Compound; Symmetry; Method; Result; measured
orthorhombic silicon diselenide; -; r2SCAN0; "lattice constant a 6.190 Å; lattice constant b 10.142 Å; lattice constant c 5.852 Å"; a = 6.003 Å (quoted from Pearson's Handbook, on the paper's own axes)
C15 ZrFe2; Fd-3m; r2SCAN; lattice constant a 7.101 Å; a = 7.065 Å (C15)
monoclinic Li2In2GeSe6; Cc, #9; r2SCAN; "lattice constant a 12.868 Å; lattice constant b 7.540 Å; lattice constant c 12.783 Å; cell angle β 109.79 degrees"; a = 12.723, b = 7.453, c = 12.67 Å (single crystal, 296 K, single-crystal diffraction, on the paper's own axes)
Heusler Pd2ZrAl; Fm-3m; HSE06+D3; lattice constant a 6.319 Å; a = 6.394 Å (polycrystal, powder X-ray diffraction)
tetragonal InPS4; I-4, #82; HSE06+D3; "lattice constant a 5.526 Å; lattice constant c 9.073 Å"; a = 5.59 Å (tetragonal)
Ti4Ni2O; Fd-3m; RPBE; lattice constant a 11.427 Å; a = 11.328 Å (X-ray and neutron powder diffraction)
tetragonal potassium azide; I4/mcm, #140; r2SCAN+D4; "lattice constant a 6.073 Å; lattice constant c 6.962 Å"; a = 6.113, c = 7.094 Å (X-ray diffraction)
hexagonal Eu9MgB20O41S2; P63/m, #176; PBEsol; "lattice constant a 8.240 Å; lattice constant c 24.954 Å"; -
cervantite (diantimony tetroxide); -; r2SCAN+D3; "lattice constant a 5.434 Å; lattice constant b 4.815 Å; lattice constant c 11.802 Å"; a = 5.434, b = 4.809, c = 11.779 Å (single crystal, single-crystal X-ray diffraction, on the paper's own axes)
Mo2BC; Cmcm; BLYP; "lattice constant a 3.148 Å; lattice constant b 17.771 Å; lattice constant c 3.096 Å"; -
monoclinic BaIn2O4; P21/c, #14; HSEsol; "lattice constant a 10.323 Å; lattice constant b 5.784 Å; lattice constant c 14.310 Å; cell angle β 110.06 degrees"; -
hexagonal sodium antimonide; -; r2SCAN+D4; "lattice constant a 5.315 Å; lattice constant c 9.454 Å"; a = 5.366 Å
monoclinic gallium(III) selenide; -; revTPSS; "lattice constant a 6.718 Å; lattice constant b 11.787 Å; lattice constant c 6.686 Å; cell angle β 108.60 degrees"; a = 6.66 Å (diffraction structure determination, on the paper's own axes)
orthorhombic Ba2GdInTe5; Cmc21, #36; r2SCAN+rVV10; "lattice constant a 4.560 Å; lattice constant b 20.265 Å; lattice constant c 14.185 Å"; a = 4.501, b = 20.064, c = 14.078 Å (153 K, diffraction, on the paper's own axes)
tetragonal ScCu2; I4/mmm, #139; vdW-DF3-opt2; "lattice constant a 3.286 Å; lattice constant c 8.262 Å"; -
hexagonal Gd5Si3; P63/mcm, #193; AM05; "lattice constant a 8.481 Å; lattice constant c 6.297 Å"; a = 8.51 Å
CsSc(SeO3)2; Pnma; r2SCAN+D3; "lattice constant a 17.429 Å; lattice constant b 5.621 Å; lattice constant c 6.911 Å"; a = 17.48, b = 5.604, c = 6.992 Å (298 K, diffraction, on the paper's own axes)
cubic YbCd6; I23, #197; r2SCAN0; lattice constant a 15.647 Å; a = 15.638 Å (diffraction)
Tm2S3; Ia-3; r2SCAN; lattice constant a 12.487 Å; a = 12.449 Å (θ, Mn2O3 type)
B3 aluminum arsenide; -; r2SCAN+D3; lattice constant a 5.653 Å; a = 5.656 Å (zinc blende)
D03 triiron silicide; -; r2SCANh; lattice constant a 5.650 Å; a = 5.67 Å (gupeiite)
beta-KBiSe2; -; SCAN; "lattice constant a 4.271 Å; lattice constant c 22.977 Å"; a = 4.264, c = 23.029 Å (298 K, synchrotron powder diffraction)
Cs2PdSe8; I41/acd; PBE; "lattice constant a 15.385 Å; lattice constant c 13.560 Å"; -
2H-molybdenum diselenide; -; HSE06; "lattice constant a 3.281 Å; lattice constant c 14.951 Å"; a = 3.289, c = 12.96 Å (2H hexagonal, single crystal, single-crystal XRD)
AlB2-type titanium diboride; -; rVV10; "lattice constant a 3.032 Å; lattice constant c 3.238 Å"; a = 3.028, c = 3.228 Å
half-Heusler niobium iron antimonide; -; BEEF-vdW; lattice constant a 5.975 Å; a = 5.95 Å (half-Heusler, ceramic)
rock-salt LaP; Fm-3m; BLYP; lattice constant a 6.156 Å; a = 6.01 Å (rock-salt)
hexagonal AlTi4N3; P63/mmc, #194; revPBE+D3; "lattice constant a 2.943 Å; lattice constant c 23.076 Å"; a = 2.99, c = 23.37 Å
Tl3AsSe3; R3m; LAK; "lattice constant a 10.460 Å; lattice constant c 7.371 Å"; a = 9.8, c = 7.08 Å
wurtzite-derived zinc silicon nitride; -; revPBE+D3; "lattice constant a 5.223 Å; lattice constant b 6.243 Å; lattice constant c 5.023 Å"; a = 5.246, b = 6.28, c = 5.022 Å (powder XRD, on the paper's own axes)
hexagonal Mn5Si3; -; vdW-DF2; "lattice constant a 7.008 Å; lattice constant c 4.900 Å"; a = 6.912, c = 4.812 Å
rock salt zirconium nitride; -; revPBE+D3; lattice constant a 4.543 Å; a = 4.6 Å (fcc)